First-principles data

With PBEsol, we obtain for InScO₃ [P6₃/mmc, hexagonal] an elastic constant C33 of 252.2 GPa, an elastic constant C44 of 63.68 GPa, a Poisson's ratio (Voigt–Reuss–Hill average) of 0.336, a longitudinal sound velocity v_l (polycrystalline) of 6.756 km/s, a polycrystalline shear wave velocity of 3.357 km/s and an elastic-constant Debye temperature T_D of 479.8 K.
With r2SCAN, we obtain for TaSiC₂ [P6₃mc, hexagonal] an elastic constant C33 of 350.6 GPa and an elastic constant C44 of 81.91 GPa.
Experimentally, Ge3N4 (Fd-3m) has a Vickers hardness of 28 GPa (load 1 N). With PBEsol, we obtain for beta-Ge3N4 [P63/m] an elastic constant C33 of 407.6 GPa, an elastic constant C44 of 65.30 GPa, a Poisson's ratio (Voigt–Reuss–Hill average) of 0.313, a hardness (Vickers, empirical estimate) of 12.04 GPa, a longitudinal sound velocity v_l (polycrystalline) of 7.477 km/s and a polycrystalline shear wave velocity of 3.898 km/s.
Calculations on LiWO3 [R-3c] with PBEsol yield an elastic constant C33 of 259.6 GPa and an elastic constant C44 of 114.6 GPa.
With PBE, we obtain for RbAu3Se2 [P-3m1] an elastic constant C33 of 9.48 GPa, an elastic constant C44 of 5.08 GPa, a Poisson's ratio (Voigt–Reuss–Hill average) of 0.331, a longitudinal sound velocity v_l (polycrystalline) of 1.348 km/s, a polycrystalline shear wave velocity of 0.678 km/s and an elastic-constant Debye temperature T_D of 71.25 K.
With r2SCAN, we obtain for InGaO₃ [R32, rhombohedral] an elastic constant C33 of 282.7 GPa, an elastic constant C44 of 73.30 GPa, a Poisson's ratio (Voigt–Reuss–Hill average) of 0.323, a longitudinal sound velocity v_l (polycrystalline) of 6.692 km/s, a polycrystalline shear wave velocity of 3.423 km/s and an elastic-constant Debye temperature T_D of 511.1 K.
In the lab, TiO2 (P42/mnm) shows a C33 of 480 GPa (rutile, 298 K), a C44 of 124 GPa (rutile, 298 K) and a Poisson's ratio of 0.28 (296 K, purity 99.6%, sample density 4.01 g/cm3). With PBEsol, we obtain for rutile titanium dioxide [P4₂/mnm, tetragonal] an elastic constant C33 of 497.2 GPa, an elastic constant C44 of 119.1 GPa and a Poisson's ratio (Voigt–Reuss–Hill average) of 0.291.
Calculations on LiPbAs [P4₂/mmc, tetragonal] with PBEsol yield an elastic constant C33 of 45.26 GPa and an elastic constant C44 of 4.59 GPa.
With PBEsol, we obtain for Hg₂SnS₃ [P3̄m1, trigonal] an elastic constant C33 of 98.82 GPa, an elastic constant C44 of 21.34 GPa, a Poisson's ratio (Voigt–Reuss–Hill average) of 0.367, a longitudinal sound velocity v_l (polycrystalline) of 3.590 km/s, a polycrystalline shear wave velocity of 1.645 km/s and an elastic-constant Debye temperature T_D of 199.6 K.
With PBE, we obtain for HZO [I4̄m2, tetragonal] an elastic constant C33 of 217.7 GPa, an elastic constant C44 of 25.92 GPa, a Poisson's ratio (Voigt–Reuss–Hill average) of 0.384, a longitudinal sound velocity v_l (polycrystalline) of 6.095 km/s, a polycrystalline shear wave velocity of 2.644 km/s and an elastic-constant Debye temperature T_D of 365.7 K.
Calculations on GaAlAsSb [R3m, rhombohedral] with PBE yield an elastic constant C33 of 114.5 GPa and an elastic constant C44 of 30.11 GPa.
Calculations on Sc₂AlN₃ [P3̄m1, trigonal] with PBE yield an elastic constant C33 of 463.5 GPa, an elastic constant C44 of 133.6 GPa, a Poisson's ratio (Voigt–Reuss–Hill average) of 0.222, a longitudinal sound velocity v_l (polycrystalline) of 9.817 km/s, a polycrystalline shear wave velocity of 5.866 km/s and an elastic-constant Debye temperature T_D of 882.3 K.